Calculated properties

We ran LAK on C3Ge13 (Cm, no. 8) and found that its computed band gap is 0.00 eV.
We ran PET-OMAD-S (machine-learned potential) on CsCl-type AgZn and found that its volume is 15.1 Å³ per atom. When AgZn (Pm-3m) is measured, the volume is 15.72 Å³/atom (diffraction).
When MoSi4Ti2W (Pm, no. 6) is calculated with PET-MAD-S 1.6 (machine-learned potential) (remark: doubtful: it relaxed to a cell whose proportions differ from the given one's by over 8%), the energy of formation is -0.48 eV per atom.
We ran SevenNet-0 (machine-learned potential) on Co2Li3O6Zn (C2/m, no. 12) and found that its volume is 8.7 Å³ per atom.
We ran PET-OMat-S (machine-learned potential) on CCr2N (P-6m2, no. 187) (-1.2% isotropic strain within the (10-10) plane) and found that its energy relative to the unstrained cell is 5.849 meV/atom and its mean in-plane stress, positive in tension is -9.820 GPa.
When T1-phase sodium niobate (-3% isotropic strain within the (001) plane) is calculated with PBEsol, the longest distance from Na to its first shell of neighbours is 2.930 Å and the strain normal to the (001) plane is 1.497 %.
When GeSi3 (P-4m2, no. 115) is calculated with GW (G0W0 from LDA), the computed smallest direct gap is 1.163 eV.
We ran rigid-ion Morse (force field) on GeO4Ti (Cmmm, no. 65) and found that its shear modulus (Hill average) is 146.4 GPa, its Young's modulus (Hill average) is 368.2 GPa, its Poisson's ratio (Hill average) is 0.257, its longitudinal speed of sound in a polycrystal is 9.331 km/s, its transverse speed of sound in a polycrystal is 5.335 km/s and its elastic Debye temperature is 821.2 K.
When Ba3O9Sn2Zr (P4/mmm, no. 123) is calculated with PBE, the volume is 14.8 Å³ per atom.
When Y2VB2 (P42/mnm) is calculated with PBE, the volume is 18.0 Å³ per atom.
We ran r²SCAN on AuCd (P63/mmc, no. 194) and found that its density of states within about 0.2 eV of the Fermi level is 0.250 states/eV per atom and its mean Fermi velocity is 11.82 10⁵ m/s.
When Co3Fe4Mn (Cmm2, no. 35) (-1.5% isotropic strain within the (001) plane) is calculated with PBE, the volume is 11.2 Å³ per atom.
When Ni2RuSi6 (P-3m1, no. 164) (biaxially strained by +2.4% in the (0001) plane, cell otherwise fixed) is calculated with PBE, the density of states within about 0.2 eV of the Fermi level is 0.275 states/eV per atom.
When NiCu2Ag (P4/mmm) is calculated with PBEsol, the volume is 12.5 Å³ per atom.
We ran GFN1-xTB (tight binding) on C5Ti8 (R-3m, no. 166) (-1.5% isotropic strain within the (0001) plane) and found that its energy relative to the unstrained cell is 5.808 meV/atom and its mean in-plane stress, positive in tension is -5.676 GPa.
When a sheet of WMoS4 (+2% uniaxial strain in its plane, at right angles to a shortest lattice vector, other dimensions held) is calculated with MACE-MPA-0 (machine-learned potential), the energy relative to the unstrained cell is 5.329 meV/atom and the uniaxial stress, positive in tension is 2.828 N/m.